First-principles data

r2SCAN predicts that SmMgSb (space group I4/mmm) has a volume of 25.9 Å³/atom.
PBE gives CaPdBi (space group Pnma) a volume of 24.8 Å³/atom.
Experiment gives BaSiF6 (R-3m) a volume of 13.08 Å³/atom (diffraction). PBE predicts that BaSiF₆ (space group R-3m) has a volume of 13.7 Å³/atom.
r2SCAN+U predicts that Co₃Fe₉O₁₆ (space group P-4m2) has a volume of 10.8 Å³/atom.
r2SCAN predicts that LaCoNi4 (space group P-6m2) has a volume of 14.1 Å³/atom.
r2SCAN+U predicts that CrVF₅ (space group C2/c) has a volume of 12.4 Å³/atom.
r2SCAN predicts that Li₃Ag₄F₅ (space group P-3m1) has a volume of 11.4 Å³/atom.
r2SCAN+rVV10 predicts that Rb₂TlInTe₄ (space group I-4) has a volume of 41.1 Å³/atom.
r2SCAN gives Ba₂YCuS₄ (space group C2/m) a volume of 26.0 Å³/atom.
HSE06 predicts that MgBe₂(PO₄)₂ (space group C2) has a volume of 10.8 Å³/atom.
r2SCAN predicts that BaLaScO4 (space group P4/nmm) has a volume of 15.9 Å³/atom.
PBEsol gives NaCo2O4 (space group P21/m) a volume of 10.7 Å³/atom.
r2SCAN+rVV10 gives AgSiAsTe (space group I212121) a volume of 25.6 Å³/atom.
When CuInS2 (I-42d) is measured, the volume is 21.22 Å³/atom (diffraction). HSE06 predicts that CuAu-ordered CuInS₂ has a volume of 21.5 Å³/atom.
r2SCAN predicts that Ni₅ZnP (space group P4/mmm) has a volume of 11.2 Å³/atom.
r2SCAN predicts that OsBe₄B (space group R3m) has a volume of 8.2 Å³/atom.
r2SCAN+U+rVV10 predicts that K2MnF5 (space group C2/m) has a volume of 17.6 Å³/atom.
r2SCAN predicts that cubic CdO2 (space group Pa-3) has a volume of 12.5 Å³/atom.
r2SCAN predicts that TiFeCo₄Si₂ (space group R-3m) has a volume of 11.3 Å³/atom.
r2SCAN+rVV10 predicts that TlAuS₂ (space group P4/mbm) has a volume of 24.2 Å³/atom.
PBE predicts that TiN2 (space group I4/mcm) has a volume of 8.4 Å³/atom.
r2SCAN+U predicts that Sr₄MnO₅ (space group R3m) has a volume of 16.2 Å³/atom.
Measurements on RbFe2F6 (Pnma) find a volume of 14.78 Å³/atom (296 K, diffraction). r2SCAN+U gives RbFe₂F₆ (space group Imm2) a volume of 14.6 Å³/atom.
r2SCAN+U gives Na₂MnF₅ (space group P4/mcc) a volume of 15.5 Å³/atom.
r2SCAN predicts that KLi₆MoO₆ (space group R-3m) has a volume of 9.8 Å³/atom.
r2SCAN+U predicts that Na₂Co₃F₁₂ (space group P1) has a volume of 12.4 Å³/atom.
PBE gives Ba(OH)₂·H₂O (space group Pmc2₁) a volume of 11.1 Å³/atom.
PBE gives Mn2CoNi (space group P4/mmm) a volume of 12.1 Å³/atom.
r2SCAN gives Cs2TlAgF6 (space group R-3m) a volume of 20.3 Å³/atom.
r2SCAN+U predicts that CaCoO₃ (space group P2₁/c) has a volume of 10.7 Å³/atom.
r2SCAN predicts that BaTi₂SnO₆ (space group I4mm) has a volume of 13.8 Å³/atom.
Experimentally, SnO2 (P42/mnm) has a volume of 11.91 Å³/atom (diffraction). r2SCANh predicts that pyrite-type SnO2 (space group Pa-3) has a volume of 10.9 Å³/atom.